Computed values

HoB2 (holmium diboride) [P6/mmm, No. 191], +2% isotropic strain within the (0001) plane / PBE+U (remark: doubtful: the cell isn't fully relaxed) / cell volume per atom: 12.6 Å3/atom [experimental value: unstrained HoB2 (P6/mmm): volume 11.85 Å³/atom (diffraction)]
Ti2TaAl5 [Pmm2, No. 25] / GGA-PBEsol / cell volume per atom: 15.7 Å3/atom
10H-ZnS [P63mc] / GGA-PBE (remark: doubtful: it includes the strain energy of another functional's geometry) / formation energy: -0.81 eV/atom [experimental value: ZnS (zincblende, F-43m): formation enthalpy -206 kJ/mol (298.15 K)]
SrAl2TiO6 [P4/mmm, No. 123], lattice parameters set to SrAl2ZrO6 values / GGA-PBEsol / theoretical band gap: 0.40 eV
Fe3RhN [Pm-3m, No. 221], +0.8% isotropic strain within the (111) plane / r²SCAN / theoretical band gap: 0.00 eV
SnGe7 [P3m1, No. 156] / GFN1-xTB (tight binding) / cell volume per atom: 25.2 Å3/atom
MnNiS2 [R3m, No. 160] / MACE-MPA-0 (machine-learned potential) (remark: not the ground state; doubtful: it includes the strain energy of another functional's geometry) / formation energy: -0.47 eV/atom
RbLiF2 [C2/c, No. 15], uniaxial [100] strain of +0.8% / GGA-PBEsol / theoretical minimum direct energy gap: 6.368 eV
CsRbAgInF6 [F-43m] / GGA-PBEsol / theoretical minimum direct energy gap: 1.753 eV
Ti3Al (trititanium aluminide) [P63/mmc, No. 194], -1.5% isotropic strain within the (0001) plane / GGA-PBEsol (remark: without LO-TO splitting) / top zone-centre optical mode: 340 cm-1
W2MoReS8 [P-6m2], +4.5% shear strain between [1-100] and [0001] / PBE+D3(BJ) / ⟨d_NN⟩: 2.399 Å / minimum distance from S to its nearest neighbors: 2.388 Å / d_max from S to its first coordination shell: 2.411 Å
MgSnO3 (magnesium metastannate) [R3c, No. 161], uniaxial [0001] strain of -3% / LDA / theoretical minimum direct energy gap: 2.511 eV
WNbS2Te2 [P3m1, No. 156], uniaxial [11-20] strain of -3% / LDA / density of states at the Fermi energy: 0.873 states/eV per atom
In2AlGaMg2O8 [Pm], +3% uniaxial strain along [001] / LDA / theoretical band gap: 1.97 eV
YScInN3 [I4mm, No. 107], -1% isotropic strain within the (100) plane / r²SCAN (remark: doubtful) / electron effective mass: 0.33 m₀
TaNbN2 [P-6, No. 174], (0001) plane strained biaxially by -1.5%, remaining dimensions unchanged / GGA-PBEsol (remark: doubtful) / DOS near E_F (about ±0.4 eV): 0.129 states/eV per atom
YAl2InN4 [P2/m, No. 10] / GGA-PBEsol / minimum optical phonon frequency ω_min at the Γ point (imaginary modes negative): 119.1 cm-1 / one-third of the trace of the high-frequency dielectric tensor: 7.998 / n_∞ (orientational average): 2.828
CuInS2 [P63/mmc] / SevenNet-l3i5 (machine-learned potential) (remark: without LO-TO splitting) / top zone-centre optical mode: 428 cm-1 [experimental value: CuInS2 (I-42d): highest zone-centre phonon 328 cm⁻¹ (infrared spectroscopy)]
BiAlO3 [R3m, No. 160], (0001) plane strained biaxially by +3%, remaining dimensions unchanged / PET-OMat-S (machine-learned potential) / strain energy per atom: 21.04 meV/atom / avg. in-plane stress (+ = tension): 9.108 GPa
InGaAs2 [Cm], Cm order with 44% unlike pairs / r²SCAN / cell volume per atom: 25.6 Å3/atom
TiWRu2 [P4/mmm, No. 123], -1.5% isotropic strain within the (001) plane / r²SCAN / out-of-plane strain normal to (001): 1.743 %
TiSn2Se6 [R-3, No. 148], -1% isotropic strain within the (0001) plane / vdW-DF2 / DOS near E_F (about ±0.2 eV): 0.627 states/eV per atom / strain energy per atom: 1.060 meV/atom / avg. in-plane stress (+ = tension): -0.672 GPa
ZrTaSe4 [P-3m1, No. 164], lattice parameters set to ZrPtSe4 values / PBE+D3(BJ) / ⟨d_NN⟩: 2.649 Å / avg. NN distance at the Ta site (6 neighbors): 2.631 Å
CdHgZr2S6 [R32] / PBE0@PBE / theoretical band gap: 2.66 eV